First-principles data

With WC, we obtain for RbHgSe (Cmcm) a mean density of states in a window of roughly ±0.2 eV centred on EF of 0.894 states/eV per atom.
With GGA-PBEsol, we obtain for zinc blende SnGe a ΔEf of 0.1 eV/atom.
With SevenNet-0 (machine-learned potential), we obtain for Ca2TiZrO6 (No. 123) a V/N of 13 Å^3/atom.
With r2SCAN+D3(BJ), we obtain for alpha-BeI2 (No. 72) (remark: doubtful) a reciprocal of the direction-averaged inverse hole effective mass of 0.741 mₑ.
Calculations on rock-salt SrTe (Fm-3m) with GGA-PBEsol yield a mean high-frequency relative permittivity of 6.234.
Calculations on IrMn (No. 123) with TPSS (remark: doubtful: the run may have ended in a false, metastable or unconverged electronic or spin state) yield a mean density of states in a window of roughly ±0.4 eV centred on EF of 0.980 states/eV per atom and a largest local magnetic moment (spin contribution) of 2.573 μB.
With r²SCAN, we obtain for δ-AuSn (P63/mmc) (+3% biaxial strain in the (10-10) plane) a mean density of states in a window of roughly ±0.2 eV centred on EF of 0.327 states/eV per atom, an avg. Fermi velocity vF of 11.48 10⁵ m/s and a mean in-plane stress σ∥ (positive = tensile) of 2.543 GPa.
With LAK, we obtain for Ta4NbN5 (No. 38) a V/N of 11 Å^3/atom.
With SCAN, we obtain for a two-dimensional crystal of C (+1.6% in-plane biaxial strain) (remark: doubtful) an electron work function of 4.4 eV.
With GGA-PBE, we obtain for Fe2PtPd (No. 139) a mean density of states in a window of roughly ±0.2 eV centred on EF of 0.673 states/eV per atom, an avg. Fermi velocity vF of 4.185 10⁵ m/s, a spin polarization P close to the Fermi level of -49.65 %, a largest local magnetic moment (spin contribution) of 2.953 μB, a free-carrier plasma energy averaged over all directions of 6.027 eV and a Drude ħω_p (ab-plane component) of 6.163 eV.
With HSE, we obtain for FeTaO4 (No. 14) (remark: not the ground state) a calculated bandgap energy of 2.5 eV.
Calculations on Si3C (No. 156) (under an applied pressure of 4.5 GPa) with GGA-PBEsol yield a V/N of 14 Å^3/atom.
With PBE+U, we obtain for CoZnRhO4 (No. 91) a largest local magnetic moment (spin contribution) of 2.600 μB.
With rev-vdW-DF2, we obtain for MoWS4 (No. 187) (-0.8% isotropic strain within the (0001) plane) a CBM effective mass of 0.55 mₑ.
When unstrained ScS (Fm-3m) is measured, the volume is 17.23 Å³/atom (diffraction). With PET-OMAD-S (machine-learned potential), we obtain for NaCl-type ScS (+1.5% isotropic strain within the (110) plane) a V/N of 17 Å^3/atom.
Calculations on Ba2ZrPbO6 (No. 123) with SevenNet-0 (machine-learned potential) yield a lowest zone-centre optic mode frequency (negative when imaginary) of 64.12 cm^-1.
With DFT-LDA, we obtain for Zn4InGaO7 (P63/mmc) (remark: doubtful: it includes the strain energy of another functional's geometry) a ΔEf of -1.8 eV/atom.
With DFT-LDA, we obtain for Ba2TiSnO6 (No. 123) ((001) plane strained biaxially by +1%, remaining dimensions unchanged) (remark: doubtful) a reciprocal of the direction-averaged inverse hole effective mass of 1.155 mₑ.
When SnO2 (P42/mnm) is measured, the volume is 11.92 Å³/atom (diffraction). With PET-OMat-S (machine-learned potential), we obtain for SnO2 (No. 154) a V/N of 18 Å^3/atom.
With AM05, we obtain for SiGe5P8 (Pm) (at 1.5 GPa) a calculated bandgap energy of 0.0 eV.
With WC, we obtain for NaCl-type SnSb (+2% [111] uniaxial strain, lateral dimensions fixed) (remark: doubtful: the k-mesh, or the interpolation on it, may be too coarse) a mean density of states in a window of roughly ±0.2 eV centred on EF of 0.499 states/eV per atom and an avg. Fermi velocity vF of 12.82 10⁵ m/s.
With rev-vdW-DF2, we obtain for Co2P2S3Se3 (R3) a V/N of 19 Å^3/atom.
With GGA-PBEsol, we obtain for MgZn3S3Te (No. 156) (remark: without LO-TO splitting) a top zone-centre optical mode of 362 cm^-1.
With optB86b-vdW+U, we obtain for spinel MnTi2O4 a net magnetic moment μ of 0.4 μB per atom.